formula & symmetry & system & measured & functional & remark & result \\
\hline
BiSbTe₃ & - & two-dimensional crystal & - & PW91 & - & calculated widest DOS gap near the Fermi level EF 0.832 eV; calculated gap between the highest occupied and lowest unoccupied levels 0.832 eV \\
V₂NbC₃ & P3̄m1, #164 & W-on-vanadium substitution (W_V), x_W = 25% & - & PBEsol & - & density of states within about 0.4 eV of the Fermi energy 0.488 states/eV per atom \\
WPt & Pmma & (001) surface, 5.0 Å film & - & r²SCAN & - & electron work function 5.11 eV \\
α′-FeCo(110) surface & - & 8.0 Å slab & bulk FeCo (phase not stated): band gap = 0 eV (metallic, no gap) & LDA & - & calculated band gap 0.00 eV \\
MoSSe & P-3m1 & sheet, 2 layers & MoSSe (P3m1): optical gap = 1.68 eV (film, 1 layer, photoluminescence) & HSE06@PBE & - & calculated band gap 1.71 eV \\
Sn3GeSe4 & Cm & sheet, 2 layers & - & r²SCAN+rVV10 & doubtful & IP 3.83 eV \\
Ga₃AsSb₂ & P3m1, #156 & Sn-on-Ga substitution (Sn_Ga) (next to 1 As and 3 Sb), substitution level 1/12 & - & revPBE & doubtful: it includes the strain energy of another functional's geometry & substitution energy 0.84 eV \\
LiBi2 & Cmcm & (010) surface, 22.9 Å film & - & PBEsol & - & specific surface energy 0.53 J/m² \\
In₆Te₃Se₂S & Cm, #8 & - & - & PBE+D3(BJ) & - & conduction-band effective mass 0.16 m_0 \\
InGa4As5 & Imm2 & - & Ga0.8In0.2As (alloy, F-43m): band gap = 1.13 eV (film, 300 K, direct, epitaxial single crystal on (100) GaAs, n = 1e17 to 1e18 cm-3, electroreflectance) & HSEsol & doubtful: the result may owe much to the strain of another method's geometry & calculated minimum vertical band gap 0.646 eV \\
ordered Hf₀.₂₅Zr₀.₅Ti₀.₂₅Si & Pm, #6 & - & - & PBE & - & a-axis length 5.240 angstrom; cell length b 3.759 angstrom; unit cell dimension c 6.885 angstrom \\
Cu₃Al & P4/mmm, #123 & neutral Al vacancy defect (Vac_Al), 32 atoms per supercell & - & PBE+D3(BJ) & - & density of states within about 0.4 eV of the Fermi energy 0.298 states/eV per atom \\
β-InSe & - & two-dimensional crystal, 2 ML & - & LDA & - & cleaving energy 0.16 J/m² \\
ordered CdSe₀.₅S₀.₅ & P4̄m2, #115 & - & - & PET-MAD-S 1.6 (machine-learned potential) & - & elastic Debye temperature θD 190.7 K \\
GdPd₂P₂ & I4/mmm, #139 & Pt-on-Pd substitution (Pt_Pd), substitution level 1/10 & - & PBE & - & a-axis length 4.131 angstrom; unit cell dimension c 9.913 angstrom; average bond length at the dopant site (4 nearest neighbors) 2.470 angstrom; relative change in volume per atom 0.198 % \\
NiAl3 & Cmmm & neutral Al vacancy (next to 10 Al and 2 Ni), 32-atom cell, Ni-rich & - & AM05 & doubtful: it includes the strain energy of another functional's geometry & defect formation energy 0.42 eV \\